We ran TPSS on Pb₆S₅Se (C2/m) and found that its mean atomic volume is 27.1 Å^3/atom. When ordered SnS₀.₇₅Se₁.₂₅ (Cm) (Cm order with 46% unlike pairs) is calculated with PBE+D3(BJ), the cell parameter a is 24.66 Å, the b-axis lattice constant is 3.779 Å, the lattice constant c is 6.532 Å, the density is 5.454 g/cm³, the mean nearest-neighbor separation is 2.648 Å and the conventional-cell β is 105.0 degrees. When InBNP (P6̄m2) (at 1 GPa) is calculated with PET-OMat-S+D3(BJ) (machine-learned potential), the mean atomic volume is 16.3 Å^3/atom. When rock-salt CsBr (-4.5% biaxial strain in the (001) plane) is calculated with PBE+D4, the theoretical lowest direct bandgap is 4.500 eV. In the lab, unstrained CsBr (Pm-3m) shows a band gap of 7.3 eV. When Pb₂ScNbO₆ (P4/mmm) (on the lattice of Ba2ScNbO6) is calculated with r2SCAN meta-GGA, the mean nearest-neighbor separation is 2.171 Å and the average nearest-neighbor distance at the 12-coordinate Pb site is 2.930 Å. We ran r2SCAN meta-GGA on MgZnSn2O6 (Cm) (remark: doubtful) and found that its harmonic average of the effective mass of holes over crystal directions is 3.402 m₀. We ran DFT (PBEsol) on MnCoW₂O₈ (P2) (-0.75% uniaxial strain along [001]) and found that its largest O–ligand distance in the first coordination shell is 2.126 Å and its average Poisson strain is 0.239 %. When spinel Na₂WO₄ (+2.4% biaxial strain in the (001) plane) is calculated with MACE-MPA-0 (machine-learned potential), the mean atomic volume is 14.8 Å^3/atom. In experiments on unstrained Na2WO4 (Fd-3m), the volume is 13.59 Å³/atom (298 K, diffraction).